WMoN$_2$ (tungsten molybdenum nitride) (P3m1), +1% biaxial strain in the (0001) plane by vdW-DF-cx → density of states within about 0.2 eV of the Fermi level 0.337 states/eV per atom
kappa-Fe$_3$AlC (Pm$\bar{3}$m) by DFT-r2SCAN → density of states within about 0.2 eV of the Fermi level 0.731 states/eV per atom, spin polarisation near the Fermi level -17.82 %, largest spin moment on one atom 1.870 μB
intermetallic CoPd (P3m1), +0.75% uniaxial strain along [1-100] by DFT-PBEsol → density of states within about 0.2 eV of the Fermi level 0.937 states/eV per atom, spin polarisation near the Fermi level -67.34 %, largest spin moment on one atom 1.941 μB, energy relative to the unstrained cell 0.555 meV/atom, uniaxial stress, positive in tension 1.863 GPa [experiment: unstrained Co0.5Pd0.5 (alloy, Fm-3m): ordered moment = 1.97 μB (for Co, magnetic diffuse neutron scattering)]
WSiC$_2$ (P$\bar{4}$m2) by LAK → density of states within about 0.2 eV of the Fermi level 0.671 states/eV per atom, mean Fermi velocity 4.065 10⁵ m/s
Cr$_3$NbN$_4$ (chromium niobium nitride) (P4/mmm), on the lattice of Ti3NbN4 by DFT-PBEsol → density of states within about 0.2 eV of the Fermi level 0.673 states/eV per atom, spin polarisation near the Fermi level 41.01 %, largest spin moment on one atom 2.372 μB
intermetallic Fe$_2$Co$_3$Ni$_3$ (Fmmm), -4.5% uniaxial strain along [010], other dimensions held by DFT-PBEsol → density of states within about 0.2 eV of the Fermi level 0.875 states/eV per atom, spin polarisation near the Fermi level -47.52 %, largest spin moment on one atom 2.573 μB, energy relative to the unstrained cell 22.02 meV/atom, uniaxial stress, positive in tension -15.06 GPa
ZrVMoN$_3$ (zirconium vanadium molybdenum nitride) (P3m1), at 4.5 GPa by DFT-PBE → density of states within about 0.2 eV of the Fermi level 0.591 states/eV per atom
TaInSe$_2$ (tantalum indium selenide) (P$\bar{6}$m2) by DFT-PBEsol → density of states within about 0.2 eV of the Fermi level 0.366 states/eV per atom, mean Fermi velocity 4.908 10⁵ m/s